DFT results

compound  symmetry  system  theory  remark  result  lab value
IrSi₂V₅  P4̄m2, #115  -  DFT (r2SCAN)  -  density of states within about 0.2 eV of the Fermi level 0.622 states/eV per atom  -
NiO₃Se  Pnma, #62  biaxially strained by -4.5% in the (001) plane  hybrid DFT (HSE06)  not the ground state  volume 10.4 Å³ per atom  -
C₂Sc₃  R3̄m, #166  at p = 10 GPa  SCAN+rVV10  -  density of states within about 0.2 eV of the Fermi level 0.388 states/eV per atom  -
CaTe2O5  C2/c  -  OFR2  -  theoretical smallest direct gap 3.353 eV  -
wurtzite GaAs  P63mc  -  MN15  -  theoretical smallest direct gap 2.686 eV  GaAs (F-43m): band gap = 1.42 eV (296 K, photoluminescence peak)
infinite-layer CuO₂Sr  P4/mmm, #123  -  DFT (r2SCAN)  -  volume 13.2 Å³ per atom  -
Au₂Rh₆Ti  Immm, #71  -  PET-MAD-S 1.6 (machine-learned potential)  -  volume 14.7 Å³ per atom  -
GdLa2O4Cl  P4/mmm  -  SevenNet-l3i5 (machine-learned potential)  -  elastic constant C11 140.5 GPa; elastic constant C12 54.05 GPa; elastic constant C13 14.68 GPa; elastic constant C33 59.82 GPa; elastic constant C44 -11.34 GPa  -
BaGe₃S₄  Cmmm, #65  -  DFT (r2SCAN)  -  electron effective mass 0.16 electron masses  -
Mo₃Ti₅  P4/mmm, #123  -2.25% strain along [001], no Poisson relaxation  LAK  -  density of states within about 0.2 eV of the Fermi level 1.451 states/eV per atom  -
Hf₅Te₄  I4/m, #87  -  DFT (r2SCAN)  -  volume 24.2 Å³ per atom  -
HgPb₃S₂SeTe  I4mm, #107  -  SCAN+rVV10  -  density of states within about 0.4 eV of the Fermi level 0.181 states/eV per atom  -
Ag₄CO₆Si  Pm, #6  -  MACE-MPA-0 (machine-learned potential)  -  volume 13.3 Å³ per atom  -
GeSi  P3m1, #156  -  GFN1-xTB (tight binding)  -  volume 23.2 Å³ per atom  -
AmP  Fm3̄m, #225  -  DFT (PBEsol)  -  mean Fermi velocity 1.641 10⁵ m/s; spin polarisation near the Fermi level 98.67 %; largest spin moment on one atom 5.738 μB  -
InO₄Sb  Cmmm, #65  -  DFT (r2SCAN)  -  volume 12.3 Å³ per atom  -
NbMoIr2Co4  Amm2  -  DFT (PBEsol)  -  volume 12.5 Å³ per atom  -
S₂Zr  -  sheet  hybrid DFT (HSE06)  -  ionization energy 7.06 eV  -
TbMnSb2  P4/nmm  -  PET-OMat-S (machine-learned potential)  without LO-TO splitting  highest zone-center phonon 178 cm⁻¹  -
Ge₂O₆SnZn  R3, #146  -  N12-SX  -  reflectance at 589 nm 10.24 %; refractive index at 589 nm 1.941; extinction coefficient at 589 nm 0.000; refractive index at 193 nm 1.986; extinction coefficient at 193 nm 0.570  -
GeSc₂Te₄  I4̄m2, #119  -  PET-OMAD-S (machine-learned potential)  -  volume 28.0 Å³ per atom  -
AlFeSn  I4mm, #107  -  DFT (PBEsol)  -  density 7.310 g/cm³; mean distance to the nearest neighbour 2.613 Å; lattice constant a 3.288 Å; mean distance from the Sn site to its 14 nearest neighbours 2.916 Å  -
CoHfSi  Pnma, #62  biaxially strained by -1.2% in the (001) plane  DFT (r2SCAN)  -  lattice constant a 6.284 Å; lattice constant b 3.765 Å; lattice constant c 7.092 Å; density 10.51 g/cm³; mean distance to the nearest neighbour 2.432 Å; shortest distance from Hf to its first shell of neighbours 2.697 Å  -
Ba₂IKO₆  R3̄, #148  -  WC  -  volume 16.2 Å³ per atom  -